Calculated properties

Ga6AlP4As3 (R3m); MACE-MPA-0 (machine-learned potential); bulk modulus 78 GPa
WO$_3$ (Pm$\bar{3}$m, #221), +2.4% uniaxial strain along [111]; MACE-MPA-0 (machine-learned potential); lowest optical phonon at the zone centre (negative if imaginary) -131.0 cm⁻¹
CoCuRh₄O₈ (F4̄3m, no. 216); MACE-MPA-0 (machine-learned potential); volume 11.4 Å³/atom
NbTi$_3$C$_4$ (Pmmm, #47), +2.4% biaxial strain in the (001) plane; PBEsol; volume 10.6 Å³/atom
Na$_2$TaNbO$_6$ (R$\bar{3}$, #148); r2SCAN+rVV10 (remark: doubtful); electron effective mass 0.49 m_e
AgReO4 (I41/a); r2SCAN; volume 13.9 Å³/atom [measured: volume 14.18 Å³/atom (297 K, diffraction)]
ordered Nb$_{0.5}$Ta$_{0.5}$S$_2$ (P2/m, #10), at 1 GPa; PBE+D3(BJ); lattice constant a 5.683 Å; lattice constant b 3.311 Å; lattice constant c 5.736 Å; density 6.187 g/cm³; mean distance to the nearest neighbour 2.459 Å; mean distance from the Ta site to its 6 nearest neighbours 2.458 Å
PbTe (Fm$\bar{3}$m, #225); LDA; density 8.566 g/cm³; mean distance to the nearest neighbour 3.190 Å; lattice constant a 6.379 Å; mean distance from the Pb site to its 6 nearest neighbours 3.190 Å [measured: density 8.16 g/cm³ (given as specific gravity), a = 6.46 Å (cubic, 298 K)]